[DFT-r2SCAN] Pt2PdB (Cmcm), (100) surface, 6.7 Å film: surface energy = 1.59 J/m²
[DFT-r2SCAN] Y2Se3 (Fddd), (001) surface, 18.1 Å film: electron affinity = 3.54 eV
[DFT (LDA)] NpAs (neptunium monoarsenide) (Fm-3m): density of states within about 0.2 eV of the Fermi level = 3.940 states/eV per atom, mean Fermi velocity = 0.788 10⁵ m/s, spin polarisation near the Fermi level = 90.42 %, largest spin moment on one atom = 3.519 μB [experiment: ordered moment 2.5 μB (for Np)]
[B3PW91] ordered Ba2Cu2Te0.5S0.5Se2 (P-1): calculated band gap = 2.19 eV